marcasite-type nickel diarsenide (001) surface, 7.1 Å film | r2SCAN meta-GGA | mean distance to the nearest neighbour: 2.271 Å | distance between the film's outermost nuclei: 5.250 Å | shortest distance between two atoms: 2.251 Å
Sc3In2GaN6 (space group C2/m) | DFT (PBEsol) | transverse speed of sound in a polycrystal: 4.141 km/s | elastic Debye temperature: 610.7 K
La2Si3N4O3 (space group P-421m), (100) surface, 3.9 Å film | vdW-DF-cx | electron affinity: 1.6 eV
MgCd2SeTe2 (space group P3m1), As substituting for Te (next to 4 Cd), 1 in 8 | r2SCAN meta-GGA (remark: doubtful: the moment doesn't fit the electron count, so bands are partly filled on this k-mesh) | computed widest gap near the Fermi level: 1.203 eV | computed gap between filled and empty levels: 0.000 eV
manganese selenide (10-10) surface (space group P63/mmc), 6.5 Å film | DFT (PBEsol) (remark: not the ground state) | density of states within about 0.2 eV of the Fermi level: 0.554 states/eV per atom | spin polarisation near the Fermi level: 12.02 % | largest spin moment on one atom: 3.660 μB
In4GaAs4Sb (space group R3m) | PET-OMAD-S (machine-learned potential) | formation energy: -0.2 eV per atom
beta-magnesium chloride, two-dimensional (2D) nanosheet, 1 layer | PBE+D3 | ionization energy: 8.3 eV
TaGeSi (0001) surface (space group P3212), 8.9 Å film | DFT (PBE) | density of states within about 0.2 eV of the Fermi level: 0.702 states/eV per atom
Ta2WMoP4 (space group Amm2), neutral Ta vacancy (site 1 of 2), 24-atom cell | r2SCAN+SOC | density of states within about 0.4 eV of the Fermi level: 0.345 states/eV per atom
ZrVWC2 (space group R3m) | DFT (PBEsol) | density of states within about 0.2 eV of the Fermi level: 0.335 states/eV per atom
WSeTe (space group P3m1), Bi substitutional on Te (BiTe) (site 4 of 4), 25% Bi | PBE+D3(BJ) | lattice constant a: 3.353 Å | lattice constant c: 27.02 Å | mean distance from the doped site to its 3 nearest neighbours: 2.953 Å | change in volume per atom: 0.280 %
orthorhombic platinum silicide (space group Pnma) | DFT (PBE) | density of states within about 0.4 eV of the Fermi level: 0.243 states/eV per atom
Hf3Ge2 (space group P4/mbm) | DFT (PBE) | density of states within about 0.4 eV of the Fermi level: 0.629 states/eV per atom
Nb2WV3C3 (space group R3) | r2SCAN meta-GGA | density: 8.454 g/cm³ | mean distance to the nearest neighbour: 2.074 Å | lattice constant a: 5.199 Å | lattice constant c: 14.06 Å | mean distance from Nb to its 3 nearest neighbours: 2.181 Å | mean distance from W to its 3 nearest neighbours: 2.121 Å
CoCu4 (space group C2/m), Ni substitutional on Cu (NiCu) (next to 2 Co and 10 Cu), 12.5% Ni | DFT-LDA | density of states within about 0.4 eV of the Fermi level: 0.799 states/eV per atom | spin polarisation near the Fermi level: -53.84 % | net spin moment of the cell: 3.187 μB | largest spin moment on one atom: 1.480 μB
SnGe3Se2S2 (space group Pm) | rev-vdW-DF2 | volume: 23 Å³ per atom
MgZn4S4Se (space group Cm) | DFT (PBEsol) | lattice constant a: 6.673 Å | lattice constant b: 3.852 Å | lattice constant c: 16.06 Å
BaCd11 (space group I41/amd), Hg substituting for Cd (site 2 of 3), 1 in 22 | DFT (PBEsol) | substitution energy: 0.0 eV
InAlSe3 (space group R32) | DFT-LDA | bulk modulus: 75 GPa
TiGeSi2N4O2 (space group P1) | DFT (PBE) (remark: doubtful: it includes the strain energy of another functional's geometry) | energy of mixing from GeSiN2O and TiSiN2O in the Cm structure: 18.89 meV/atom
YSc2In2N5 (space group R-3m) | DFT-LDA | formation energy: -1.5 eV per atom
hcp zirconium (10-11) surface, 12.1 Å film | r2SCAN meta-GGA | work function: 3.9 eV; vs experimental value: Zr (P63/mmc): work function 4.05 eV (photoelectric measurement)
Hg2STe (11-20) surface (space group R3m), 4.3 Å film | DFT (PBE) | computed smallest direct gap: 1.438 eV
InGaP2 (11-20) surface (space group R-3m), 7.6 Å film | DFT-LDA | work function: 5.1 eV